{"compound": "MgZnO2", "space_group": "P4/nmm", "system": "-2% biaxial strain in the (001) plane", "method": "PBEsol", "mean atomic volume [Å^3/atom]": 9.3}
{"compound": "In2Al3N5", "space_group": "R3m", "system": "at 5 GPa", "method": "CHGNet 0.3.0 (machine-learned potential)", "mean atomic volume [Å^3/atom]": 12.4}
{"compound": "Cu3SbS4", "space_group": "P-43m", "system": "+1.2% uniaxial strain along [111]", "experiment": "unstrained Cu3SbS4 (I-42m): volume 19.55 Å³/atom (diffraction)", "method": "r2SCAN", "mean atomic volume [Å^3/atom]": 19.5}
{"compound": "RuPtNi2Ge2", "space_group": "P4mm", "method": "r2SCAN", "mean atomic volume [Å^3/atom]": 13.3}
{"compound": "HgZnSe2", "space_group": "Cm", "system": "at 2 GPa", "method": "r2SCAN+SOC", "mean atomic volume [Å^3/atom]": 24.9}
{"compound": "GaAlAsSb", "space_group": "P3m1", "system": "at 6 GPa", "method": "MS2", "mean atomic volume [Å^3/atom]": 23.8}
{"compound": "In5PAs4", "space_group": "R3m", "method": "r2SCAN", "mean atomic volume [Å^3/atom]": 27.9}
{"compound": "GaAlAs2", "space_group": "P3m1", "system": "+0.5% biaxial strain in the (0001) plane", "method": "LDA", "mean atomic volume [Å^3/atom]": 22.4}
{"compound": "Ag2ZnVTe4", "space_group": "I-4", "method": "PBEsol", "mean atomic volume [Å^3/atom]": 29.0}
{"compound": "MgSiS3", "space_group": "R-3", "method": "mBEEF", "mean atomic volume [Å^3/atom]": 17.6}
{"compound": "Pt2CuAl3", "space_group": "P-3m1", "method": "MACE-MPA-0 (machine-learned potential)", "mean atomic volume [Å^3/atom]": 14.1}
{"compound": "SnGeSe4", "space_group": "C2", "method": "vdW-DF2", "remark": "doubtful: it relaxed to a cell whose proportions differ from the given one's by over 8%", "mean atomic volume [Å^3/atom]": 32.6}